Calculated properties

formula; space group; system; method; remark; result; experiment
Sr₂Ir₃AgSn₄; P4̄m2; neutral Sn vacancy (site 2 of 3), 30-atom cell; r²SCAN+SOC; -; N(E) within ~0.4 eV of E_F 0.596 states/eV per atom; -
AlGeTe₃; P3̄1m; -; PBEsol+D3(BJ); -; CBM effective mass 0.11 m0; -
thortveitite (scandium disilicate); -; -; r2SCAN; -; "lattice parameter along the a axis 6.523 Å; lattice constant b 8.519 Å; c 4.694 Å; conventional unit cell angle β 102.7 deg"; a = 6.505, b = 8.501, c = 4.68 Å (295 K, powder X-ray diffraction, on the paper's own axes)
NbCo₂Ga; Fm3̄m; -; PBEsol; -; "lattice parameter along the a axis 5.878 Å; mass density 9.174 g/cm3; mean NN distance 2.545 Å; mean Nb–neighbor distance (8 nearest neighbors) 2.545 Å"; a = 5.954 Å (Cu2MnAl type)
Sc₁₀In₃Te₃; P6̄2m; neutral Sc vacancy (next to 3 In, 2 Sc and 3 Te), 32-atom cell, from the pure elements; r2SCAN; -; defect formation enthalpy ΔH_f 1.26 eV; -
Ge10SiC; Cm; neutral Ge vacancy (site 2 of 10), 36-atom cell, from the pure elements; PET-MAD-S 1.6 (machine-learned potential); -; defect formation enthalpy ΔH_f 2.54 eV; -
calcium nickel nitride (CaNiN); P4₂/mmc; -; PBEsol; -; N(E) within ~0.4 eV of E_F 0.470 states/eV per atom; -
HfZr₄C₅; I4/mmm; -; PET-OMat-S (machine-learned potential); -; K_0 222 GPa; -
NbPd₁₄Ag; P4/mmm; -; r2SCAN; -; "lattice parameter along the a axis 5.610 Å; c 7.709 Å"; -
Sc₂Co₂Zn; Immm; -; PBEsol; -; volume 15.1 Å³/atom; -
CrFe2Al; P4/mmm; -; PBEsol+DMFT; -; "largest paramagnetic-state d-shell local moment at long times 0.597 μ_B; largest instantaneous d-shell magnetic moment 2.072 μ_B"; -
Li₈Rh₄Al₃Ga; P4̄3m; -; LAK; -; "R at 589 nm 67.61 %; optical constant n at 589 nm 1.725; optical constant n at 193 nm 1.097; extinction coefficient at 193 nm 1.158"; -
NiCuS₄; C2/c; nanosheet, 1 layer; HSE06; doubtful: it includes the strain energy of another functional's geometry; ΔH_f -0.20 eV atom⁻¹; -
CsBeBr₃; R3m; Se substitutional on Br, 1 in 27; LDA; -; "calculated widest DOS gap near the Fermi level E_F 3.225 eV; calculated HOMO-LUMO gap 0.066 eV"; -
CsZnInP2; C2/m; (010) surface, 8.3 Å film; HISS; -; calculated smallest valence-to-conduction band gap at the same k-point 1.518 eV; -
orthorhombic cesium lead chloride; Pnma; -; DSH; -; "calculated widest DOS gap near the Fermi level E_F 4.100 eV; calculated HOMO-LUMO gap 4.100 eV"; -
B20 ruthenium monosilicide; -; -; B3PW91; -; "calculated widest DOS gap near the Fermi level E_F 1.300 eV; calculated HOMO-LUMO gap 1.300 eV"; band gap = 0.31 eV (activated resistivity)
AgCuSn; I4/mmm; -; r2SCAN; -; N(E) within ~0.2 eV of E_F 0.304 states/eV per atom; -
Cs₂TlH₃F₆; C2/m; -; SevenNet-0 (machine-learned potential); -; "highest Γ-point phonon frequency of the simulation cell 1571 cm⁻¹; enthalpy of mixing ΔH_mix from the R3̄m end members CsHF₂ and TlHF₂ -0.259 meV atom⁻¹"; -
PbClBr; Pnma; (010) surface, 9.1 Å film; r2SCAN; doubtful: the cell, or its vacuum, may be too small for this result; surface energy σ 0.14 J/m²; -
Ba₂Au₄Sn₃Sb; C222; Cs substitutional on Ba, 1 in 6; rev-vdW-DF2; -; N(E) within ~0.4 eV of E_F 0.460 states/eV per atom; -
W2Ru3Pt; P1; -; r²SCAN+rVV10; -; N(E) within ~0.4 eV of E_F 0.891 states/eV per atom; -
Ag6NiRh2Au3; Cmmm; -; r2SCAN; -; volume 16.3 Å³/atom; -
HfTi₃Se₈; P1; -; r2SCAN; -; volume 21.1 Å³/atom; -